Simulation summary

Within hybrid DFT (HSE06), an ultrathin sheet of titanium(II) chloride is found to have an ionization potential (IP) of 4.52 eV.

Within DFT (PBEsol), the (001) surface of MgV2O6 (C2/c) (8.1 Å film) is found to have an ionization potential (IP) of 8.18 eV.

Within hybrid DFT (HSE06), an ultrathin sheet of SSeSnZn (P3m1) (1-layer) (remark: doubtful) is found to have an ionization potential (IP) of 6.05 eV.

Within BLYP, the (100) surface of Cu2GeSSe2 (Cmc21) (11.5 Å film) is found to have an ionization potential (IP) of 4.51 eV.

Ag2S3 (100) (Fdd2) (9.0 Å thick) was studied in DFT (PBEsol), where its ionization potential (IP) equals 5.46 eV.

orthorhombic bismuth manganese trioxide (100) (8.4 Å thick) was studied in hybrid DFT (HSE06), where its ionization potential (IP) equals 5.84 eV.

The (010) surface of MgCd3SSe3 (Cm) (8.5 Å film) was studied in DFT (PBEsol), where its ionization potential (IP) equals 6.01 eV.

Within optB88-vdW, Al4N3P (11-20) (P3m1) (6.5 Å thick) is found to have an ionization potential (IP) of 5.14 eV.

Within rev-vdW-DF2, a sheet of ZrSe2 (P-6m2) (1 layer) is found to have an ionization potential (IP) of 6.49 eV. Experimentally, ZrSe2 (P-3m1) has an ionisation energy of 6.12 eV (single crystal, (001) face, photoemission).

Within HISS+SOC, an ultrathin sheet of BrHHfSe (R3m) (1-layer) (remark: doubtful) is found to have an ionization potential (IP) of 6.80 eV.

Within DFT (r2SCAN), the (110) surface of vacancy-ordered double perovskite Rb2PdBr6 (Fm-3m) (3.6 Å film) is found to have an ionization potential (IP) of 6.60 eV.

An ultrathin sheet of PtS2Se2Sn (Cm) (N = 2 layers) was studied in DFT (LDA) (remark: doubtful), where its ionization potential (IP) equals 5.32 eV.